{"formula": "(100)-oriented In6P5As surface", "sg": "C2, monoclinic", "case": "t_film = 6.3 Å", "xc": "r²SCAN+D3(BJ)-ATM", "ionization potential [eV]": 5.31}
{"formula": "In6TeSe3S4", "sg": "P1", "xc": "LDA", "remark": "doubtful: it includes the strain energy of another functional's geometry", "formation energy per atom [eV/atom]": -0.60}
{"formula": "Ti2MoIr3Si3", "sg": "Amm2, orthorhombic", "xc": "PBEsol", "formation energy per atom [eV/atom]": -0.86}
{"formula": "(10-11)-oriented MgCu6Zn6 surface", "sg": "P6/mmm, hexagonal", "case": "t_film = 3.8 Å", "xc": "PET-MAD-S 1.6 (machine-learned potential)", "E_surf [J m-2]": 1.37}
{"formula": "orthorhombic MgSiN2", "case": "point defect Pd_Si, site fraction 1/8", "xc": "PBEsol", "computed largest energy gap near the Fermi level [eV]": 2.074, "computed E_gap (HOMO-LUMO) [eV]": 0.306, "observed": "undoped MgSiN2 (wurtzite-type superstructure, orthorhombic, Pna21): band gap = 5.6 eV (powder, X-ray absorption and emission spectroscopy)"}
{"formula": "Y5Co2Si", "sg": "Fmmm, orthorhombic", "case": "point defect Cu_Co (site 1 of 2), site fraction 1/8", "xc": "r2SCAN", "length of lattice vector a [Å]": 10.44, "cell length b [Å]": 10.63, "unit cell dimension c [Å]": 13.32, "average distance from the dopant site to its nearest neighbor [Å]": 2.615, "ΔV/V (per-atom volumes) [%]": 0.104}
{"formula": "orthorhombic Ca3Mn2O7", "sg": "Cmc2_1, orthorhombic", "xc": "TASK", "remark": "not the ground state", "highest spin moment of any atom [μB]": 3.018}
{"formula": "YIn3N4", "sg": "Pm-3m, cubic", "case": "point defect V_In⁰, 32-atom simulation cell, with respect to the elemental phases", "xc": "LDA", "remark": "doubtful: it includes the strain energy of another functional's geometry", "formation enthalpy [eV]": 3.85}
{"formula": "(0001)-oriented Ti6Bi2N surface", "sg": "P-3m1, trigonal", "case": "t_film = 9.6 Å", "xc": "r2SCAN", "mean nearest-neighbour (NN) spacing [Å]": 2.263, "film thickness t from the outermost nuclear positions [Å]": 7.880, "shortest nearest-neighbor distance [Å]": 2.045}
{"formula": "Cr5B6", "sg": "Cmmm, orthorhombic", "case": "point defect Ni_Cr (site 2 of 3), site fraction 1/20", "xc": "PBEsol", "length of lattice vector a [Å]": 2.914, "cell length b [Å]": 20.66, "unit cell dimension c [Å]": 2.890, "⟨d_NN⟩ (dopant site, 7-fold coordination) [Å]": 2.131, "ΔV/V (per-atom volumes) [%]": 0.019}
{"formula": "HfS2Br2", "sg": "C2/m, monoclinic", "xc": "LDA", "remark": "doubtful: it includes the strain energy of another functional's geometry", "formation energy per atom [eV/atom]": -1.43}
{"formula": "Sr3PdSn3Bi2", "case": "thin (10-10)-oriented layer, around 14 Å in thickness, indices relative to the ordered structure's axes", "xc": "HSE06", "computed band-gap energy [eV]": 0.00}
{"formula": "CaMg5La2", "sg": "C2/m, monoclinic", "case": "point defect V_Mg⁰ (next to 4 Ca and 8 Mg), 32-site supercell", "xc": "HSE06", "DOS near E_F (about ±0.4 eV) [states/eV per atom]": 0.690}
{"formula": "Zr3Fe2Si3", "sg": "Cmcm", "case": "Ge substituting for Si (next to 2 Fe and 7 Zr), 1 in 18", "xc": "LDA", "remark": "doubtful: it includes the strain energy of another functional's geometry", "substitution energy [eV]": 0.20}
{"formula": "Hf3Zr2C4N", "sg": "R-3m, rhombohedral", "case": "point defect O_N, site fraction 1/4", "xc": "MACE-MPA-0 (machine-learned potential)", "substitution energy [eV]": -1.85}
{"formula": "(010)-oriented La3NiSi3 surface", "sg": "Imm2, orthorhombic", "case": "t_film = 10.8 Å", "xc": "r2SCAN", "E_surf [J m-2]": 1.40}